{"formula": "zinc-blende InSb", "sg": "F-43m", "xc": "MS2", "mean atomic volume [A^3/atom]": 34.7, "observed": "volume 34.12 Å³/atom (diffraction)"}
{"formula": "VTaO4", "sg": "I4_1md", "case": "(001) in-plane biaxial strain of +2%", "xc": "DFT-PBEsol", "mean atomic volume [A^3/atom]": 11.1}
{"formula": "Hf5CN4", "sg": "R-3m", "xc": "DFT-PBE", "mean atomic volume [A^3/atom]": 11.8}
{"formula": "cubic perovskite lead metastannate", "sg": "Pm-3m", "case": "under 3 GPa pressure", "xc": "DFT-PBE", "mean atomic volume [A^3/atom]": 14.0, "observed": "PbSnO3 (Fd-3m) at ambient pressure: volume 15.39 Å³/atom (diffraction)"}
{"formula": "SnSi3", "sg": "P-4m2", "case": "(001) in-plane biaxial strain of +1.5%", "xc": "DFT (LDA)", "mean atomic volume [A^3/atom]": 23.1}
{"formula": "B2 CoGa", "sg": "Pm-3m", "xc": "DFT (LDA)", "mean atomic volume [A^3/atom]": 11.2, "observed": "volume 11.98 Å³/atom (diffraction)"}
{"formula": "Mn3Fe3Ge2", "sg": "R-3m", "xc": "SevenNet-l3i5 (machine-learned potential)", "mean atomic volume [A^3/atom]": 11.8}
{"formula": "LiBiO2", "sg": "R-3m", "xc": "BLYP", "mean atomic volume [A^3/atom]": 14.5, "observed": "LiBiO2 (Ibam): volume 14.51 Å³/atom (diffraction)"}